1. NiZrHfSi4 (space group Cmcm, #63): PBE heat of formation -0.64 eV per atom
2. half-Heusler BiNiLu, -1.5% biaxial strain in the (001) plane: HSE06 computed Eg 0.17 eV
3. GaHfN2F (space group P-6m2): HSE06@PBE computed Eg 2.66 eV
4. rutile (titanium(IV) oxide), +1.5% shear strain between [100] and [001]: WC computed Eg 1.85 eV [experiment: unstrained TiO2 (rutile, P42/mnm): band gap 3.05 eV (298 K)]
5. NaLiSb2Se4 (space group Pmm2), +1% uniaxial strain along [001]: r²SCAN lattice parameter along the a axis 4.070 angstrom, unit-cell parameter b 5.694 angstrom, lattice parameter c 8.619 angstrom, density ρ 4.899 g/cm³, average nearest-neighbor distance 2.761 angstrom, shortest Li nearest-neighbour distance 2.666 angstrom
6. Sn2GeSe3 (space group P-3m1): AM05 heat of formation -0.41 eV per atom
7. ordered AlP0.2As0.8 (space group R3m, #160): SevenNet-0+D3(BJ) (machine-learned potential) cell volume per atom 22.2 Å³ per atom
8. La2NiCuSb4 (space group P-4m2): PET-OMat-S (machine-learned potential) cell volume per atom 24.7 Å³ per atom
9. Zr2PbSrO6 (space group Pmm2, #25): r²SCAN computed Eg 3.74 eV
10. filled skutterudite Os4LaSb12: MACE-MPA-0 (machine-learned potential) cell volume per atom 24.5 Å³ per atom
11. Ca2LaRuO6 (space group R-3), on the lattice of Sr2LaRuO6: AM05 maximum spin magnetic moment on a single atom 1.885 μB
12. KH (space group Fm-3m): rev-vdW-DF2 bulk modulus B 15 GPa [experiment: bulk modulus 15.6 GPa (powder, high-pressure X-ray diffraction)]